Calculated properties

Task: estimate the SCAN result for erbium aluminum garnet (Er3Al5O12) (remark: 4f levels left out).
Answer: theoretical min. direct gap 5.28 eV

Q: What does HSE06 give for Pb3 Y5 (space group #193)?
A: The ΔHf is -0.72 eV per atom.
Experimentally, it has a formation enthalpy of -518.4 kJ/mol (high-temperature direct synthesis calorimetry).

Q: What does HISS give for scheelite-type calcium molybdate (space group #88) (on the r2SCAN structure)?
A: The theoretical min. direct gap is 5.60 eV.
Experiment gives CaMoO4 (I41/a) a band gap of 3.79 eV (tetragonal scheelite, powder, UV-vis diffuse reflectance).

Task: estimate the r2SCAN0 result for Na3Si17 (space group Fd-3m).
Answer: lattice constant a 14.652 angstrom
In the lab, it shows a = 14.717 Å (single crystal, X-ray diffraction from).

Q: What does r²SCAN give for tetragonal Fe2B (space group I4/mcm)?
A: The ΔHf is -0.24 eV per atom.
In experiments on it, the formation enthalpy is -17 kcal/mol (298 K).

Q: What does r2SCAN0 give for Mn3 S12 Sb4 Sm2 (space group #12) (remark: 4f moments left out)?
A: The Mn spin moment is 4.42 μ_B.

Q: What does rVV10 give for RbAg2SbS4 (space group P3221)?
A: The lattice constant a is 6.706 angstrom and the c-axis lattice parameter is 16.791 angstrom.
Measurements on it find a = 6.63, c = 16.7 Å (diffraction).

Q: What does r2SCAN+D3 give for Mn5Si3O12 (space group Ia-3d) (remark: D3 may have made this false)?
A: The Mn spin moment is 4.35 μ_B.

Task: estimate the r2SCAN+D3 result for CdMoTeO6 (cadmium telluromolybdate) (space group #113) (remark: D3 may have made this false).
Answer: lattice constant a 5.264 angstrom and c-axis lattice parameter 9.014 angstrom
Measurements on it find a = 5.284 Å (tetragonal).

Q: What does BLYP give for Au1 La1 (space group #62)?
A: The lattice constant a is 7.806 angstrom, the cell parameter along the b axis is 4.980 angstrom and the c-axis lattice parameter is 6.119 angstrom.
Experimentally, it has a = 7.605 Å (single crystal, 295 K, single-crystal X-ray diffraction, on the paper's own axes).

Q: What does AM05 give for sulvanite (Cu3VS4) (remark: without LO-TO splitting)?
A: The top zone-centre optical mode is 453 cm⁻¹.

Task: estimate the SCAN result for rock-salt NaCl (space group Fm-3m).
Answer: compressional wave velocity vp 4.98 km/s, speed of sound (shear) 2.89 km/s and Debye temperature 340 K
In the lab, NaCl (Fm-3m) shows a longitudinal speed of sound of 4.6 km/s (halite), a transverse speed of sound of 2.605 km/s (rock salt, 295 K, Hill average of measured single-crystal constants, ultrasonic pulse) and a Debye temperature of 280 K (halite).